crystal & symmetry & case & lab value & method & remark & result \\
\hline
SnSi3 & P-4m2 & - & - & GFN1-xTB (tight binding) & - & elastic tensor component C$_{44}$ 38.61 GPa; Poisson's ratio ν$_{H}$ in the Hill approximation 0.320; empirically estimated Vickers hardness 4.960 GPa; longitudinal sound velocity v$_{l}$ (polycrystalline) 5.960 km/s; S-wave velocity of the polycrystalline material 3.066 km/s; Θ$_{D}$ (elastic) 353.8 K \\
B1 HfN & - & - & C44 150 GPa (295 K, neutron scattering), Poisson's ratio 0.25 (cubic), Debye temperature 421 K (B1, calorimetric, computed per mole of metal atoms only, low-temperature specific heat) & r²SCAN & - & elastic tensor component C$_{44}$ 130.6 GPa; Poisson's ratio ν$_{H}$ in the Hill approximation 0.255; longitudinal sound velocity v$_{l}$ (polycrystalline) 6.111 km/s; S-wave velocity of the polycrystalline material 3.504 km/s; Θ$_{D}$ (elastic) 513.7 K \\
InTe & R3m & on the lattice of InSe & - & optB88-vdW & - & elastic tensor component C$_{44}$ 16.71 GPa; Poisson's ratio ν$_{H}$ in the Hill approximation 0.360 \\
B2 RuAl & Pm-3m & - & - & BLYP & - & elastic tensor component C$_{44}$ 100.4 GPa \\
Co$_{4}$Fe$_{5}$Pt & P4/mmm & - & - & EAM (force field) & doubtful: it relaxed to a cell whose proportions differ from the given one's by over 8% & elastic tensor component C$_{44}$ 128.0 GPa; Poisson's ratio ν$_{H}$ in the Hill approximation 0.339; longitudinal sound velocity v$_{l}$ (polycrystalline) 5.423 km/s; S-wave velocity of the polycrystalline material 2.678 km/s; Θ$_{D}$ (elastic) 396.8 K \\
AlGaN$_{4}$Sc$_{2}$ & P3m1 & - & - & MACE-MPA-0 (machine-learned potential) & - & elastic tensor component C$_{44}$ 52.63 GPa \\
RhNiAl2 & P4/mmm & - & - & MACE-MPA-0 (machine-learned potential) & - & elastic tensor component C$_{44}$ 107.9 GPa \\
AlC$_{2}$GaZr$_{4}$ & P-6m2 & - & - & SevenNet-0 (machine-learned potential) & - & elastic tensor component C$_{44}$ 46.53 GPa \\
FeCoNi & P3m1 & - & - & PET-OMat-S (machine-learned potential) & - & elastic tensor component C$_{44}$ 41.29 GPa \\
KLiSbNbO6 & R3 & - & - & SevenNet-l3i5+D3(BJ) (machine-learned potential) & - & elastic tensor component C$_{44}$ 75.35 GPa; Poisson's ratio ν$_{H}$ in the Hill approximation 0.244; longitudinal sound velocity v$_{l}$ (polycrystalline) 6.791 km/s; S-wave velocity of the polycrystalline material 3.950 km/s; Θ$_{D}$ (elastic) 568.5 K \\
ordered Sc$_{0.875}$Ga$_{0.125}$N & R-3m & - & - & PET-OMat-S (machine-learned potential) & - & elastic tensor component C$_{44}$ 103.2 GPa \\
Cu2InGaO4 & P-3m1 & on the lattice of Cu2InAlO4 & - & MACE-MPA-0 (machine-learned potential) & - & elastic tensor component C$_{44}$ 16.50 GPa; Poisson's ratio ν$_{H}$ in the Hill approximation 0.383; longitudinal sound velocity v$_{l}$ (polycrystalline) 5.557 km/s; S-wave velocity of the polycrystalline material 2.418 km/s; Θ$_{D}$ (elastic) 352.6 K \\
CdSeTe$_{2}$Zn$_{2}$ & P3m1 & - & - & PET-MAD-S 1.6 (machine-learned potential) & - & elastic tensor component C$_{44}$ 17.48 GPa; Poisson's ratio ν$_{H}$ in the Hill approximation 0.310; longitudinal sound velocity v$_{l}$ (polycrystalline) 3.581 km/s; S-wave velocity of the polycrystalline material 1.880 km/s; Θ$_{D}$ (elastic) 204.7 K \\
CuAu-I ordered InGaAs2 & P-4m2 & - & - & PET-OMat-S (machine-learned potential) & - & elastic tensor component C$_{44}$ 37.93 GPa \\
Al2AsSb & P-4m2 & - & - & PET-OMat-S (machine-learned potential) & - & elastic tensor component C$_{44}$ 41.87 GPa; Poisson's ratio ν$_{H}$ in the Hill approximation 0.259; empirically estimated Vickers hardness 4.937 GPa; longitudinal sound velocity v$_{l}$ (polycrystalline) 5.083 km/s; S-wave velocity of the polycrystalline material 2.899 km/s; Θ$_{D}$ (elastic) 320.7 K \\
C$_{2}$Fe$_{3}$Ru$_{3}$Sc$_{2}$ & P-4m2 & - & - & PET-OMat-S (machine-learned potential) & - & elastic tensor component C$_{44}$ 80.36 GPa; Poisson's ratio ν$_{H}$ in the Hill approximation 0.252; longitudinal sound velocity v$_{l}$ (polycrystalline) 6.202 km/s; S-wave velocity of the polycrystalline material 3.573 km/s; Θ$_{D}$ (elastic) 508.9 K \\
AlAs$_{2}$In$_{2}$Sb & P3m1 & - & - & PET-MAD-S 1.6 (machine-learned potential) & - & elastic tensor component C$_{44}$ 23.44 GPa; Poisson's ratio ν$_{H}$ in the Hill approximation 0.298; empirically estimated Vickers hardness 3.829 GPa; longitudinal sound velocity v$_{l}$ (polycrystalline) 4.146 km/s; S-wave velocity of the polycrystalline material 2.225 km/s; Θ$_{D}$ (elastic) 242.0 K \\
Ta2CSi & R-3m & - & - & PET-MAD-S 1.6 (machine-learned potential) & - & elastic tensor component C$_{44}$ 87.24 GPa; Poisson's ratio ν$_{H}$ in the Hill approximation 0.326; longitudinal sound velocity v$_{l}$ (polycrystalline) 5.094 km/s; S-wave velocity of the polycrystalline material 2.590 km/s; Θ$_{D}$ (elastic) 360.9 K \\
NNb & Fm-3m & - & C44 117 GPa (295 K, neutron scattering), Poisson's ratio 0.26 (sound velocity), Debye temperature 363 K (calorimetric, heat capacity); NNb (hexagonal epsilon-NNb, P63/mmc): longitudinal speed of sound 8.77 km/s (ceramic, 300 K, ultrasonic interferometry), transverse speed of sound 4.91 km/s (ceramic, 300 K, ultrasonic interferometry) & GGA-PBEsol & - & elastic tensor component C$_{44}$ 91.19 GPa; Poisson's ratio ν$_{H}$ in the Hill approximation 0.306; longitudinal sound velocity v$_{l}$ (polycrystalline) 7.950 km/s; S-wave velocity of the polycrystalline material 4.200 km/s; Θ$_{D}$ (elastic) 638.5 K \\
KCo$_{2}$Zn$_{9}$ & P6/mmm, hexagonal & - & - & MACE-MPA-0 (machine-learned potential) & - & elastic tensor component C$_{44}$ 26.13 GPa; Poisson's ratio ν$_{H}$ in the Hill approximation 0.304; longitudinal sound velocity v$_{l}$ (polycrystalline) 3.223 km/s; S-wave velocity of the polycrystalline material 1.711 km/s; Θ$_{D}$ (elastic) 216.7 K \\
Ce$_{3}$O$_{8}$Zr & P4/mmm & - & - & MACE-MPA-0+D3(BJ) (machine-learned potential) & - & elastic tensor component C$_{44}$ 44.93 GPa; Poisson's ratio ν$_{H}$ in the Hill approximation 0.342; longitudinal sound velocity v$_{l}$ (polycrystalline) 6.520 km/s; S-wave velocity of the polycrystalline material 3.197 km/s; Θ$_{D}$ (elastic) 457.2 K \\
Cu & Fm-3m & - & C44 75 GPa (from elastic measurements), Poisson's ratio 0.343 (rolled), longitudinal speed of sound 4660 m/s (sheet, grade M-1, acoustic wave velocities), transverse speed of sound 2260 m/s (mean value), Debye temperature 343 K (compiled low-temperature limit) & GGA-PBE & - & elastic tensor component C$_{44}$ 74.13 GPa; Poisson's ratio ν$_{H}$ in the Hill approximation 0.340; longitudinal sound velocity v$_{l}$ (polycrystalline) 4.780 km/s; S-wave velocity of the polycrystalline material 2.351 km/s; Θ$_{D}$ (elastic) 341.5 K \\
Al$_{3}$In$_{5}$N$_{4}$P$_{4}$ & P3m1 & - & - & PET-OMAD-S+D3(BJ) (machine-learned potential) & - & elastic tensor component C$_{44}$ 30.53 GPa; Poisson's ratio ν$_{H}$ in the Hill approximation 0.345; empirically estimated Vickers hardness 5.268 GPa; longitudinal sound velocity v$_{l}$ (polycrystalline) 5.507 km/s; S-wave velocity of the polycrystalline material 2.678 km/s; Θ$_{D}$ (elastic) 343.0 K \\
ZrPtGe & F-43m & - & - & GGA-PBE & - & elastic tensor component C$_{44}$ 73.42 GPa; Poisson's ratio ν$_{H}$ in the Hill approximation 0.318; longitudinal sound velocity v$_{l}$ (polycrystalline) 4.741 km/s; S-wave velocity of the polycrystalline material 2.447 km/s; Θ$_{D}$ (elastic) 301.0 K \\